DFT results

B2 IrAl (space group Pm-3m, #221) (+0.75% biaxial strain in the (111) plane) was studied in SCAN+rVV10, where its volume equals 13.1 Å³ per atom.

Within DFT-LDA, rhombohedral RbIBr2 (rubidium dibromoiodide) (space group R-3m, #166) (+2.4% uniaxial strain along [0001]) is found to have a volume of 48.8 Å³ per atom.

Within AM05, tetragonal Ag5Cu (space group P4/mmm, #123) is found to have a volume of 15.9 Å³ per atom.

monoclinic BiO2 (bismuth dioxide) (space group C2/c, #15) was studied in DFT (PBEsol), where its volume equals 14.1 Å³ per atom. In the lab, it shows a volume of 13.98 Å³/atom (diffraction).

Within PET-MAD-S 1.6 (machine-learned potential), trigonal SiGe3 (space group P3m1, #156) (-1.5% biaxial strain in the (0001) plane) is found to have a volume of 21.6 Å³ per atom.

Within DFT (r2SCAN), SrZrSe3 (space group Pnma) is found to have a volume of 26.3 Å³ per atom.

Within r²SCAN+D3(BJ)-ATM, triclinic C16H10O4S10 (space group P-1, #2) is found to have a volume of 13.4 Å³ per atom. Experimentally, C16H10O4S10 (P-1) has a volume of 13.41 Å³/atom (110 K, diffraction).

hexagonal WNi3 (space group P63/mmc, #194) was studied in DFT-LDA, where its volume equals 11.2 Å³ per atom.

Within PET-OMat-S (machine-learned potential), triclinic CuTaVO6 (space group P-1, #2) (P-1 order with 33% unlike pairs) (remark: not the ground state) is found to have a volume of 12.2 Å³ per atom.

monoclinic Ni4CuAgIn6 (space group P2/m, #10) was studied in DFT (PBEsol), where its volume equals 17.8 Å³ per atom.

Within DFT (r2SCAN), orthorhombic PbMgSn3Se2Te3 (space group Amm2, #38) is found to have a volume of 30.0 Å³ per atom.

Within rigid-ion Morse (force field), monoclinic Ti3SnO8 (space group P2, #3) is found to have a volume of 10.8 Å³ per atom.